DFT results

CaGe2MnNi in I-4m2 was studied in HSE06, where its E_form equals -0.43 eV/atom.

CdHg3STe3 in R3m was studied in PBEsol, where its E_form equals -0.20 eV/atom.

Within LDA, CGaSc3 in P6_3/mmc is found to have a density of states N(E) averaged over approximately EF ± 0.2 eV of 0.300 states/eV per atom.

Within HSE06, SrGaP in P4/nmm (remark: without LO-TO splitting) is found to have a highest optical phonon frequency at Γ of 396 cm^-1.

Within HSE06, Ag2CdGeS4 in I-42m (-1% uniaxial strain parallel to [100]) is found to have a theoretical Eg of 1.66 eV. When unstrained Ag2CdGeS4 (Pna21) is measured, the band gap is 2.32 eV (UV/vis/NIR diffuse reflectance).

Co3Hf2Ir in R-3m was studied in r2SCAN (remark: doubtful: the cells may be in different spin or electronic states, so their differences needn't come from the stated change), where its unit-cell edge length a equals 4.791 Å and its unit-cell edge length c equals 13.21 Å.

Ag3MgPd2 in P6/mmm was studied in PBEsol (remark: without LO-TO splitting), where its highest optical phonon frequency at Γ equals 293 cm^-1.

Within LDA, MgP2Pb in I-42d is found to have an electron effective mass m* of 0.06 mₑ.

Ag2Cl6Ra in Immm was studied in r2SCAN, where its E_form equals -1.30 eV/atom.

Within rVV10, HfS3 (hafnium trisulphide) in P2_1/m (+3% uniaxial strain parallel to [100]) is found to have a lowest q = 0 optical phonon frequency ν_opt (minus sign if imaginary) of 61.77 cm^-1.

CsRbLi2S2 in P4mm was studied in SG4, where its hole effective mass (harmonic mean over directions) equals 1.074 mₑ, its GH equals 14.94 GPa, its VRH Young's modulus equals 36.43 GPa, its elastic constant C11 equals 49.03 GPa and its elastic constant C12 equals 10.67 GPa.

GaSn2 in C2/m was studied in LDA, where its cell volume per atom equals 23.4 Å3/atom.

GaNaSi in P6_3/mmc was studied in SevenNet-l3i5 (machine-learned potential), where its bulk modulus B0 equals 39 GPa.

Mg2MoO8Sc2W in C2/m was studied in HSE06 (remark: not the ground state; doubtful: a reported test of magnetic order or of stability may not show what is said of it), where its total magnetic moment per atom equals 0.00 μ_B/atom.

Within HSE06, CdHgZn2TeSe3 in Cm is found to have a frequency of the highest optical mode at Γ in the computed cell of 192.1 cm^-1 and an alloy formation enthalpy from the P-42m parent compounds CdHgZn2Se4 and CdHgZn2Te4 of 13.63 meV atom⁻¹.

Within LDA, CuNi2Pt3 in P4/mmm (remark: doubtful) is found to have an E_form of -0.09 eV/atom.